{"formula": "2H-tungsten diselenide", "xc": "rev-vdW-DF2", "calculated E_gap [eV]": 0.9, "experimental value": "band gap = 1.22 eV (indirect)"}
{"formula": "VTiW2O8", "sg": "Pmmm", "xc": "GGA-PBE", "remark": "doubtful: the cells may be in different spin or electronic states, so their differences needn't come from the stated change", "mean density of states in a window of roughly ±0.4 eV centred on EF [states/eV per atom]": 0.605}
{"formula": "ZnCd5S3Se3", "sg": "P3m1", "xc": "r²SCAN", "unit cell dimension a [angstrom]": 4.184, "lattice parameter c [angstrom]": 20.68, "ρ_calc [g/cm³]": 5.086, "average distance from each atom to its closest neighbor [angstrom]": 2.531, "d_min(Cd–first shell) [angstrom]": 2.538, "distance from cadmium to the furthest atom in its first coordination sphere [angstrom]": 2.653}
{"formula": "L12 Pt3Ti", "case": "(110) in-plane biaxial strain of -0.5%", "xc": "PET-OMat-S (machine-learned potential)", "strain-induced change in total energy [meV per atom]": 1.003, "direction-averaged in-plane stress σip (positive for tension) [GPa]": -2.100}
{"formula": "Fe2PtPd", "sg": "Cmmm", "case": "on the lattice of Fe2PtNi", "xc": "GGA-PBEsol", "average distance from each atom to its closest neighbor [angstrom]": 2.562, "average Pd-site bond length (12 nearest neighbors) [angstrom]": 2.585}
{"formula": "Ti4LaCa2NaO12", "sg": "P-42m", "case": "(100) in-plane biaxial strain of +1.6%", "xc": "HSE06+D3(BJ)-ATM", "calculated lowest direct band-gap energy E_dir [eV]": 3.301}
{"formula": "Hf2TiS6", "sg": "P-3m1", "xc": "PBE+D3(BJ)", "ΔHf [eV/atom]": -1.6}
{"formula": "SbNbS4", "sg": "P-6m2", "case": "(0001) in-plane biaxial strain of +2%", "xc": "LDA", "wavenumber of the lowest-lying optical phonon at the Brillouin zone centre (negative if imaginary) [cm^-1]": 31.91}
{"formula": "sodium lanthanum titanate (NaLaTi2O6)", "sg": "I-42m", "case": "(100) in-plane biaxial strain of -2.4%", "xc": "GGA-PBE", "lattice parameter c [angstrom]": 7.686, "ρ_calc [g/cm³]": 5.135, "average distance from each atom to its closest neighbor [angstrom]": 2.044, "d_min(Ti–first shell) [angstrom]": 1.910, "distance from titanium to the furthest atom in its first coordination sphere [angstrom]": 1.973, "perpendicular strain ε⊥ along the (100) normal [%]": 1.851}
{"formula": "HfW2TiSi8", "sg": "Amm2", "xc": "r²SCAN", "remark": "doubtful: it includes the strain energy of another functional's geometry", "ΔHf [eV/atom]": -0.2}
{"formula": "InAlAsP", "sg": "Pmm2", "xc": "PET-OMat-S (machine-learned potential)", "ΔHf [eV/atom]": -0.4}
{"formula": "gallium telluride (GaTe)", "case": "sheet", "xc": "GGA-PBE", "calculated lowest direct band-gap energy E_dir [eV]": 1.653}
{"formula": "HfW2N3", "sg": "P2/m", "xc": "SCAN", "mean density of states in a window of roughly ±0.4 eV centred on EF [states/eV per atom]": 0.493}
{"formula": "cubic Pb2ScTaO6", "sg": "Fm-3m", "xc": "optB88-vdW", "calculated lowest direct band-gap energy E_dir [eV]": 2.573}
{"formula": "C15 V2Hf", "sg": "Fd-3m", "case": "+2% biaxial strain in (001), no Poisson relaxation", "xc": "LDA", "mean density of states in a window of roughly ±0.2 eV centred on EF [states/eV per atom]": 2.256}
{"formula": "GaAlAs2", "sg": "P3m1", "xc": "HSE06@PBE", "calculated E_gap [eV]": 1.3}
{"formula": "WCoCa2S6", "sg": "Fm-3m", "case": "8 GPa", "xc": "GGA-PBE", "unit cell dimension a [angstrom]": 9.049, "ρ_calc [g/cm³]": 4.619, "average distance from each atom to its closest neighbor [angstrom]": 2.415, "average Ca-site bond length (12 nearest neighbors) [angstrom]": 3.200}
{"formula": "Ni3Pd2Pt3Si4", "sg": "Pm", "case": "under uniaxial strain of +1.5% in the [001] direction", "xc": "GGA-PBE", "mean density of states in a window of roughly ±0.4 eV centred on EF [states/eV per atom]": 0.215, "strain-induced change in total energy [meV per atom]": 1.469, "uniaxial stress (tension positive) [GPa]": 2.297}
{"formula": "Mo2W2S7Se", "sg": "Pm", "case": "-2.4% biaxial strain in (001), no Poisson relaxation", "xc": "r2SCAN+D3(BJ)", "average distance from each atom to its closest neighbor [angstrom]": 2.395, "d_min(S–first shell) [angstrom]": 2.380, "distance from sulfur to the furthest atom in its first coordination sphere [angstrom]": 2.394}
{"formula": "yttrium niobate (YNbO4)", "sg": "P-4m2", "case": "6 GPa", "xc": "revPBE", "remark": "doubtful: the k-points may have missed a band edge, or a crossing of bands", "calculated E_gap [eV]": 1.6, "experimental value": "YNbO4 (C2/c) at ambient pressure: optical gap = 4.4 eV (luminescence excitation spectrum)"}
{"formula": "vacancy-ordered double perovskite Cs2TeBr6", "sg": "Fm-3m", "xc": "HSE", "calculated lowest direct band-gap energy E_dir [eV]": 2.912}
{"formula": "SnLuPBr", "sg": "R3m", "case": "under uniaxial strain of -1.5% in the [0001] direction", "xc": "rVV10", "mean density of states in a window of roughly ±0.2 eV centred on EF [states/eV per atom]": 0.612, "Fermi velocity averaged over the Fermi surface [10⁵ m/s]": 2.442, "strain-induced change in total energy [meV per atom]": 0.691, "uniaxial stress (tension positive) [GPa]": -0.536}
{"formula": "GeBiSbTe4", "sg": "R-3m", "case": "at 8 GPa", "xc": "r2SCANh", "calculated E_gap [eV]": 0.0, "experimental value": "GeBiSbTe4 (trigonal, R-3m) at ambient pressure: band gap = 0.2 eV"}
{"formula": "ordered Ge0.5Si0.5O2", "sg": "P321", "case": "(0001) in-plane biaxial strain of +1%", "xc": "GGA-PBEsol", "calculated E_gap [eV]": 3.8}
{"formula": "In8TeSeS6", "sg": "Cm", "case": "(010) in-plane biaxial strain of -1.5%", "xc": "GGA-PBE", "unit cell dimension a [angstrom]": 9.902, "length of lattice vector b [angstrom]": 8.201, "lattice parameter c [angstrom]": 11.69, "ρ_calc [g/cm³]": 5.044, "average distance from each atom to its closest neighbor [angstrom]": 2.567, "d_min(Se–first shell) [angstrom]": 2.653}
{"formula": "CuMgO2", "sg": "P-6m2", "xc": "GGA-PBEsol", "wavenumber of the lowest-lying optical phonon at the Brillouin zone centre (negative if imaginary) [cm^-1]": 212.1}
{"formula": "PbFCl-type CaFCl", "xc": "r²SCAN", "mean atomic volume [Å^3/atom]": 17, "experimental value": "volume = 17.23 Å³/atom (diffraction)"}
{"formula": "InAuCs2Br6", "sg": "Fm-3m", "xc": "HSE", "calculated E_gap [eV]": 0.0}
{"formula": "tin monosulfide (SnS)", "case": "sheet, biaxial in-plane strain ε = +1.5%", "xc": "GGA-PBE", "valence band maximum below the vacuum level [eV]": 4.8}
{"formula": "ordered Ga0.5Al0.5Sb", "sg": "Cm", "case": "applied [100]–[010] shear of +2.25%", "xc": "vdW-DF-cx", "calculated lowest direct band-gap energy E_dir [eV]": 0.412}
{"formula": "Sn4Si4C5Ge3", "sg": "Pm", "case": "(100) in-plane biaxial strain of -0.75%", "xc": "GGA-PBEsol", "mean atomic volume [Å^3/atom]": 17}
{"formula": "cubic barium zirconate", "sg": "Pm-3m", "xc": "GGA-PBE", "calculated E_gap [eV]": 3.2, "experimental value": "band gap = 5.0 eV (perovskite, powder, optical spectroscopy)"}